First-principles data

When C4H21NO6 (P21/m) at ambient pressure is measured, the volume is 8.44 Å³/atom (190 K, diffraction). Within CHGNet 0.3.0+D3(BJ) (machine-learned potential), C4H21NO6 [P21/m] (at 1 GPa) is found to have a volume of 7.3 A^3/atom. Within PET-OMat-S (machine-learned potential), InAl2BSb4 [P-4m2, No. 115] is found to have a volume of 28.5 A^3/atom. Y3Lu3Ta2O14 [C2, No. 5] was studied in r2SCAN, where its volume equals 13.1 A^3/atom. Within PBEsol, Zr6Ge2N [P-31m, No. 162] (-2% equibiaxial strain in (11-20)) is found to have a volume of 19.6 A^3/atom. Measurements on K2CuC2O6 (Fdd2) find a volume of 14.11 Å³/atom (diffraction). K2CuC2O6 [Fdd2, No. 43] was studied in HSE06, where its volume equals 14.5 A^3/atom. Fe3C2 [Cmcm] was studied in SevenNet-0 (machine-learned potential), where its volume equals 8.5 A^3/atom. Experimentally, AuCu3 (Pm-3m) has a volume of 13.08 Å³/atom (diffraction). auricupride (AuCu3) was studied in r2SCAN, where its volume equals 13.2 A^3/atom. Within LDA, MnCo7 [Fm-3m, No. 225] (+2% equibiaxial strain in (001)) (remark: doubtful) is found to have a volume of 10.0 A^3/atom. ZrTaGaC [P-3m1, No. 164] was studied in MS1, where its volume equals 15.4 A^3/atom. Within B3LYP, SrAu4Sn [F-43m, No. 216] is found to have a volume of 23.2 A^3/atom. Within PBEsol, ScAg2BiS4 [P2/m, No. 10] is found to have a volume of 20.0 A^3/atom. Within MACE-MPA-0 (machine-learned potential), YLuGe2O7 [C2] is found to have a volume of 14.1 A^3/atom. Within EAM (force field), Co3Ni2Cu2 [R3m] is found to have a volume of 11.3 A^3/atom. Within r2SCAN, Hf2Nb3Te4 [Cm, No. 8] is found to have a volume of 23.1 A^3/atom. Within PBEsol, Y2NiAl4Ge2 [I4/mmm, No. 139] (-2.4% equibiaxial strain in (110)) is found to have a volume of 17.4 A^3/atom. Within PBEsol, CrNb2CN2 [I4/mmm, No. 139] is found to have a volume of 10.2 A^3/atom.